Simulation summary

crystal & space group & case & experiment & functional & remark & result \\
\hline
Sn$_{2}$Ge$_{2}$P$_{2}$IBr & - & atomically thin sheet & - & r²SCAN & doubtful & electron affinity 4.21 eV \\
AlInGa2S6 & R3 & - & - & PET-OMat-S (machine-learned potential) & - & volume 19.5 Å³ per atom \\
MgCdSTe & R3m & +0.5% (11$\bar{2}$0) biaxial strain & - & revPBE & - & calculated smallest direct gap 0.765 eV \\
LiCuH$_{2}$ & I$\bar{4}$2d & - & - & optB88-vdW & - & mean electron effective mass 0.63 electron masses \\
zinc-blende CdTe & F-43m & -1.5% biaxial strain in the (001) plane & unstrained CdTe (F-43m): highest zone-centre phonon = 141 cm⁻¹ (Raman scattering) & PET-OMAD-S (machine-learned potential) & without LO-TO splitting & highest zone-center phonon frequency 148 cm⁻¹ \\
SnSi2C3 & I-4m2 & -2.4% biaxial strain in the (001) plane & - & HSE06@PBE & - & calculated smallest direct gap 2.680 eV \\
Cd4GeS6 & Cc & - & - & PBE & - & formation energy -0.59 eV per atom \\
In$_{4}$TeSe$_{2}$S & Fmm2 & - & - & PBE & - & formation energy -0.42 eV per atom \\